At the PBEsol level, HfZrCN (space group P4/mmm, #123) shows an average DOS within approximately ±0.2 eV of the Fermi level of 0.233 states/eV per atom, a ⟨vF⟩ of 8.554 10⁵ m/s, a Voigt–Reuss–Hill shear modulus of 195.0 GPa, a modulus of elasticity (Hill average) of 469.5 GPa, a stiffness matrix element C11 of 513.1 GPa and a stiffness matrix element C12 of 168.5 GPa.

According to PBEsol, MnAg2Sn (space group Fm-3m, #225) has an average DOS within approximately ±0.2 eV of the Fermi level of 0.336 states/eV per atom, a ⟨vF⟩ of 7.108 10⁵ m/s, an electron spin polarization in an energy window around EF of -34.85 %, a stiffness matrix element C11 of 91.79 GPa, a stiffness matrix element C12 of 100.2 GPa and a stiffness matrix element C44 of 49.10 GPa.

According to optB88-vdW, IrSn2 (space group Fm-3m, #225) has an average DOS within approximately ±0.2 eV of the Fermi level of 0.472 states/eV per atom and a ⟨vF⟩ of 7.112 10⁵ m/s.

According to PBEsol, AlB2-type TaB2 has an average DOS within approximately ±0.2 eV of the Fermi level of 0.328 states/eV per atom, a ⟨vF⟩ of 8.869 10⁵ m/s, a Voigt–Reuss–Hill shear modulus of 215.8 GPa, a modulus of elasticity (Hill average) of 528.4 GPa, a stiffness matrix element C11 of 628.6 GPa and a stiffness matrix element C12 of 149.1 GPa. As measured, it has a shear modulus of 228 GPa (powder) and a Young's modulus of 550 GPa.